First-principles data

Task: estimate the PBEsol result for Ag15P4S16Cl3 in I-43d (+3% biaxial strain in the (110) plane) (remark: doubtful: the cells may differ in a second way, such as a distortion that only some of them made, so their differences needn't come from the stated change).
Answer: volume 20.9 Å³/atom
When unstrained Ag15P4S16Cl3 (I-43d) is measured, the volume is 21.49 Å³/atom (diffraction).

Q: What does GFN1-xTB (tight binding) give for cubic GaNb4S8 in F-43m?
A: The volume is 17.6 Å³/atom.
Experiment gives GaNb4S8 (F-43m) a volume of 19.15 Å³/atom (50 K, diffraction).

Task: estimate the optB88-vdW result for tetragonal BiNbTi in P4/nmm.
Answer: volume 20.4 Å³/atom

Q: What does vdW-DF-cx give for SnSc2Te4 in I-4m2?
A: The volume is 30.7 Å³/atom.

Task: estimate the SCAN result for orthorhombic ordered Ga0.5In0.5P0.5As0.5 in Pmm2.
Answer: volume 24.1 Å³/atom

Q: What does r2SCAN give for orthorhombic I4Li2Pb in Imma?
A: The volume is 36.2 Å³/atom.

Q: What does PET-OMat-S (machine-learned potential) give for orthorhombic Cl5La3O4Ti in Pnma (-3% biaxial strain in the (100) plane)?
A: The volume is 19.3 Å³/atom.

Task: estimate the PBEsol result for wurtzstannite Cu2Se4SiZn.
Answer: volume 20.8 Å³/atom

Q: What does LDA give for CClN in P4/nmm?
A: The volume is 18.1 Å³/atom.
As measured, CClN (Pmmn) has a volume of 21.63 Å³/atom (diffraction).

Task: estimate the PET-OMAD-S (machine-learned potential) result for Ga2AlN3 in C2221.
Answer: volume 11.1 Å³/atom

Task: estimate the PBEsol result for monoclinic AgSSeY in P21.
Answer: volume 22.2 Å³/atom

Task: estimate the PBEsol result for orthorhombic CuHg7 in Fmmm.
Answer: volume 21.4 Å³/atom

Task: estimate the PBEsol result for hexagonal SnZr2 in P63/mmc.
Answer: volume 21.4 Å³/atom

Q: What does MACE-MPA-0 (machine-learned potential) give for tetragonal AlAuO6Ti2 in P4/mmm (at 6 GPa)?
A: The volume is 10.7 Å³/atom.

Q: What does GFN1-xTB (tight binding) give for orthorhombic FeNb8 in Fmmm (at 4 GPa)?
A: The volume is 17.2 Å³/atom.

Q: What does PBEsol give for orthorhombic Co3Cu2Pt in Amm2?
A: The volume is 11.6 Å³/atom.